Computed values

| compound | space group | system | method | remark | result | measured |
|---|---|---|---|---|---|---|
| Ta3NbO10 | Pm | -3.6% biaxial strain in the (001) plane, other dimensions held | PBE0@PBE | - | calculated electronic band gap 4.7 eV | - |
| ordered Mg0.5Zn0.5Te | P3m1, No. 156 | - | PBE | - | average volume per atom 32 Å³/atom | - |
| ordered In0.8Al0.2As | Cm, No. 8 | - | PET-OMAD-S (machine-learned potential) | - | lowest ω_opt(Γ) (< 0 if imaginary) 45.74 1/cm | - |
| MgZnS2 | Cm | - | MACE-MPA-0 (machine-learned potential) | - | formation energy from the elements -1.1 eV per atom | - |
| BCTa4 | I422, No. 97 | - | LAK | - | calculated electronic band gap 0.0 eV | - |
| ordered Sn0.5Ge0.25Si0.25 | P-4m2, No. 115 | under biaxial strain of -1.5% in the (001) plane, other dimensions fixed | PET-OMat-S (machine-learned potential) | - | lowest ω_opt(Γ) (< 0 if imaginary) 52.83 1/cm | - |
| GeBi2As2I2 | R-3m | - | rev-vdW-DF2 | - | average volume per atom 30 Å³/atom | - |
| ordered Ge0.5Si0.5O2 | C2, No. 5 | uniaxial strain ε = -1% along [001] | PET-OMat-S (machine-learned potential) | - | E(ε) − E(0) 0.394 meV atom⁻¹; longitudinal stress in uniaxial tension (+) or compression (−) -0.788 GPa | - |
| CaF2Na2O | P4/mmm, No. 123 | - | revPBE+D3(BJ) | - | average volume per atom 17 Å³/atom | - |
| Ga2Al3As5 | I-4m2 | at 6 GPa | PBE | doubtful | effective mass of electrons 0.34 m0 | - |
| MoTe2 | - | 2D form | HSE06@PBE | - | calculated electronic band gap 1.6 eV | - |
| BiO6Pb2Ti | Fm-3m, No. 225 | - | SevenNet-0 (machine-learned potential) | without LO-TO splitting | maximum zone-center phonon frequency (no LO-TO splitting) 707 1/cm | - |
| cubic AlLaO3 | Pm-3m, No. 221 | - | PBEsol | - | average volume per atom 11 Å³/atom | volume 11.08 Å³/atom (diffraction) |
| BrCl2CsPb perovskite | P4/mmm, No. 123 | -2% isotropic strain within the (100) plane | PBEsol | - | average volume per atom 36 Å³/atom | - |
| GaAlO3 | R32 | -3.6% biaxial strain in the (11-20) plane | PBEsol | - | E(ε) − E(0) 35.72 meV atom⁻¹; average in-plane normal stress (+ tensile, − compressive) -17.90 GPa | - |
| CrLiO4P | I-4, No. 82 | - | PBE | - | largest single-site spin moment (m_max) 3.974 Bohr magnetons | - |